{"compound": "V2Ru4GaAs", "space_group": "P4/mmm, tetragonal", "method": "r2SCAN", "bulk modulus [GPa]": 249}
{"compound": "calcium hexafluorozirconate", "space_group": "Cmcm, orthorhombic", "method": "HSE06", "magnetic moment [Bohr magnetons per atom]": 0.0}
{"compound": "Li5Mg3MoO8F", "space_group": "P1, triclinic", "method": "r2SCAN", "crystal density [g/cm³]": 3.58, "cohesive energy (E_coh) [eV/atom]": 4.91}
{"compound": "NiMn(CO3)2", "space_group": "R-3, rhombohedral", "system": "start: HSE06", "method": "spin-polarised G0W0 from HSE06 (with PBE+U's spin-orbit coupling added)", "G0W0(HSE06) quasiparticle gap including SOC [eV]": 6.56, "energy separation between spin-up and spin-down conduction band minima from one-shot GW on HSE06 with spin-orbit interaction [eV]": 0.59, "offset of the lowest unoccupied d level above the conduction band edge from HSE06-based G₀W₀ including spin-orbit coupling [eV]": 0.00}
{"compound": "Li2MgTiO4", "space_group": "P4122, tetragonal", "method": "DD-r²SCANH", "E_g^dir − E_g (DD-r2SCANH) [eV]": 0.04}
{"compound": "magnesium metavanadate", "space_group": "I4/mmm, tetragonal", "method": "r2SCAN", "atomic volume [Å³ per atom]": 28, "lab value": "MgV2O6 (C2/m): volume = 11.28 Å³/atom (diffraction)"}
{"compound": "AcAlF6", "space_group": "R-3m", "system": "gap: HSE06, wavelength: 150, thickness: 500", "method": "an independent-particle absorption spectrum (r²SCAN+rVV10, shifted to HSE06's gap)", "calculated absorption onset relative to the band gap [eV]": 0.58, "polarization anisotropy of the absorption onset [eV]": 0.39, "absorption coefficient at 150 nm [per μm]": 0.00, "theoretical maximum solar cell efficiency for a film 500 nm thick [%]": 0.0, "optical constant n at 150 nm": 1.68, "Δn(150 nm)": 0.027}
{"compound": "KFeAsO4", "space_group": "R-3, rhombohedral", "method": "r²SCAN+U", "crystal density [g/cm³]": 3.61}
{"compound": "WCr6Pt", "space_group": "Pm-3, cubic", "system": "non-spin-polarized", "method": "r2SCAN", "crystal density [g/cm³]": 11.38, "cohesive energy (E_coh) [eV/atom]": 4.02, "electronic density of states at the Fermi level N(E_F) [per eV per atom]": 0.92}
{"compound": "BaFe4O7", "space_group": "P312, trigonal", "method": "r²SCAN linear response", "linear-response magnon bandwidth W [meV]": 179, "Weiss temperature from linear-response exchange parameters [K]": -1270, "linear-response magnon speed [km/s]": 41.9}
{"compound": "Rb2AgInBr6", "space_group": "I4/m, tetragonal", "method": "HSE06", "calculated E_g [eV]": 1.8}
{"compound": "RaMnO2", "space_group": "P21/c, monoclinic", "method": "r²SCAN+U", "formation energy [eV/atom]": -2.3}
{"compound": "Ni2MnF8", "space_group": "P-1", "method": "r²SCAN+rVV10", "calculated E_g [eV]": 0.7}
{"compound": "LaPtI", "space_group": "P4/nmm, tetragonal", "method": "PBE", "crystal density [g/cm³]": 7.72, "energy above the lowest-energy combination of other phases [meV atom⁻¹]": 49, "cohesive energy (E_coh) [eV/atom]": 4.95, "electronic density of states at the Fermi level N(E_F) [per eV per atom]": 0.34}
{"compound": "FeHPO4", "space_group": "P21, monoclinic", "method": "r²SCAN+U", "crystal density [g/cm³]": 3.54, "energy above the lowest-energy combination of other phases [meV atom⁻¹]": 38}
{"compound": "gadolinium hafnate", "space_group": "Fd-3m, cubic", "method": "r2SCAN", "atomic volume [Å³ per atom]": 13}